First-principles data

r²SCAN run on monoclinic NbSnSe₂Te₂ in P2/m, -1.5% (001) biaxial strain finished: mean density of states in a window of roughly ±0.2 eV centred on EF = 0.393 states/eV per atom
vdW-DF-C09 run on cubic NiCoAl in F-43m, -1.5% (001) biaxial strain finished: mean density of states in a window of roughly ±0.2 eV centred on EF = 1.558 states/eV per atom, average Fermi velocity = 1.628 10⁵ m/s, spin polarization around the Fermi energy = -65.56 %, maximum local spin moment = 0.654 μ_B
PBEsol run on Pt2GeSi in Pmn21, +1% biaxial strain in the (010) plane, other dimensions held finished: mean density of states in a window of roughly ±0.2 eV centred on EF = 0.256 states/eV per atom
LAK run on tetragonal InH₂F in P4/mmm, ε_[001] = -1.5%, uniaxial finished: mean density of states in a window of roughly ±0.2 eV centred on EF = 0.043 states/eV per atom
PBEsol run on trigonal CuAuO₂ in P-3m1 finished: mean density of states in a window of roughly ±0.2 eV centred on EF = 0.914 states/eV per atom, average Fermi velocity = 2.193 10⁵ m/s
LDA run on monoclinic PdNiGe₂ in P2₁/m, -2.25% uniaxial deformation along [010], cell otherwise fixed finished: mean density of states in a window of roughly ±0.2 eV centred on EF = 0.347 states/eV per atom
r2SCAN+rVV10 run on monoclinic Pt₃S₂Se₄ in C2/m, C2/m-type order, 50% pairs of dissimilar atoms (remark: doubtful) finished: mean density of states in a window of roughly ±0.2 eV centred on EF = 0.129 states/eV per atom
LDA run on monoclinic GaSb₃Te₆ in Cm (remark: doubtful) finished: mean density of states in a window of roughly ±0.2 eV centred on EF = 0.123 states/eV per atom
PBE run on trigonal HfPt₂Se₆ in P-3m1 finished: mean density of states in a window of roughly ±0.2 eV centred on EF = 0.117 states/eV per atom
r²SCAN run on PtPdNi2Si4 in Pm, +1.5% uniaxial strain along [010] finished: mean density of states in a window of roughly ±0.2 eV centred on EF = 0.218 states/eV per atom
r²SCAN run on WNi in P4/mmm, -0.8% biaxial strain in the (001) plane finished: mean density of states in a window of roughly ±0.2 eV centred on EF = 0.863 states/eV per atom, average Fermi velocity = 4.376 10⁵ m/s, ΔE vs. the undeformed cell = 2.262 meV atom⁻¹, average in-plane normal stress (+ tensile, − compressive) = -3.223 GPa
PBEsol run on monoclinic MnCoB₂ in P2₁/m finished: mean density of states in a window of roughly ±0.2 eV centred on EF = 0.661 states/eV per atom, spin polarization around the Fermi energy = -45.43 %, maximum local spin moment = 1.502 μ_B
r²SCAN run on Zr₂CS MAX phase, +1.2% (11-20) biaxial strain finished: mean density of states in a window of roughly ±0.2 eV centred on EF = 0.198 states/eV per atom, ΔE vs. the undeformed cell = 5.011 meV atom⁻¹, average in-plane normal stress (+ tensile, − compressive) = 4.264 GPa
LDA run on cubic ZrNi₂ in Fd-3m finished: mean density of states in a window of roughly ±0.2 eV centred on EF = 1.044 states/eV per atom
TPSS run on L12 Cu₃Ag in Pm-3m finished: mean density of states in a window of roughly ±0.2 eV centred on EF = 0.279 states/eV per atom
PBE run on orthorhombic Co₂NiCu in Pmm2, -2.4% (001) biaxial strain finished: mean density of states in a window of roughly ±0.2 eV centred on EF = 1.004 states/eV per atom, average Fermi velocity = 2.627 10⁵ m/s, spin polarization around the Fermi energy = -68.09 %, maximum local spin moment = 1.643 μ_B
LDA run on cubic perovskite BaNbO₃ finished: mean density of states in a window of roughly ±0.2 eV centred on EF = 0.258 states/eV per atom
PBE run on L12 NbCo₃ finished: mean density of states in a window of roughly ±0.2 eV centred on EF = 1.010 states/eV per atom, average Fermi velocity = 2.521 10⁵ m/s
r²SCAN run on FeCoPd2B4 in Pm finished: mean density of states in a window of roughly ±0.2 eV centred on EF = 0.279 states/eV per atom
r²SCAN run on monoclinic Ni₄Cd₃Ge₃ in P2/m, pressurized to 20 GPa finished: mean density of states in a window of roughly ±0.2 eV centred on EF = 0.289 states/eV per atom
LDA run on Sr2TiRuO6 in I4/m finished: mean density of states in a window of roughly ±0.2 eV centred on EF = 0.385 states/eV per atom, spin polarization around the Fermi energy = -26.52 %, maximum local spin moment = 1.141 μ_B
vdW-DF-cx run on tetragonal Rh₂Au₂CSe in P4mm (remark: doubtful) finished: mean density of states in a window of roughly ±0.2 eV centred on EF = 0.367 states/eV per atom
BLYP run on NbHfSiGe in Pmmm, at 10 GPa finished: mean density of states in a window of roughly ±0.2 eV centred on EF = 0.393 states/eV per atom
SCAN run on tetragonal TaNbN in P4/nmm finished: mean density of states in a window of roughly ±0.2 eV centred on EF = 0.522 states/eV per atom
LDA run on CuCl2 in P-3m1 finished: mean density of states in a window of roughly ±0.2 eV centred on EF = 1.184 states/eV per atom, average Fermi velocity = 1.379 10⁵ m/s, spin polarization around the Fermi energy = -87.81 %, maximum local spin moment = 0.497 μ_B; vs expt.: CuCl2 (monoclinic layered, C2/m): ordered moment 0.5 μB (for Cu, 2 K, neutron powder diffraction)
r²SCAN run on NiAs-type MoN in P6₃/mmc, +3% (0001) biaxial strain finished: mean density of states in a window of roughly ±0.2 eV centred on EF = 0.483 states/eV per atom, average Fermi velocity = 6.666 10⁵ m/s
PBEsol run on gray tin (Sn) (remark: doubtful) finished: mean density of states in a window of roughly ±0.2 eV centred on EF = 0.093 states/eV per atom
PBEsol run on hexagonal GaBi in P6₃/mmc finished: mean density of states in a window of roughly ±0.2 eV centred on EF = 0.557 states/eV per atom
PBEsol run on orthorhombic CoNiB₂ in Amm2, (001) biaxial strain, ε∥ = +3%, ε⊥ = 0 finished: mean density of states in a window of roughly ±0.2 eV centred on EF = 0.551 states/eV per atom, average Fermi velocity = 3.123 10⁵ m/s, ΔE vs. the undeformed cell = 25.46 meV atom⁻¹
r²SCAN run on monoclinic CrAlB₃ in Cm (remark: doubtful) finished: mean density of states in a window of roughly ±0.2 eV centred on EF = 0.144 states/eV per atom
PBE run on orthorhombic WTiO₄ in Cmmm finished: mean density of states in a window of roughly ±0.2 eV centred on EF = 0.628 states/eV per atom
PBEsol run on tetragonal TiNbCu₃ in I4mm, +0.5% (001) biaxial strain finished: mean density of states in a window of roughly ±0.2 eV centred on EF = 0.592 states/eV per atom, spin polarization around the Fermi energy = 1.69 %, maximum local spin moment = 0.178 μ_B, ΔE vs. the undeformed cell = 0.235 meV atom⁻¹, average in-plane normal stress (+ tensile, − compressive) = 0.714 GPa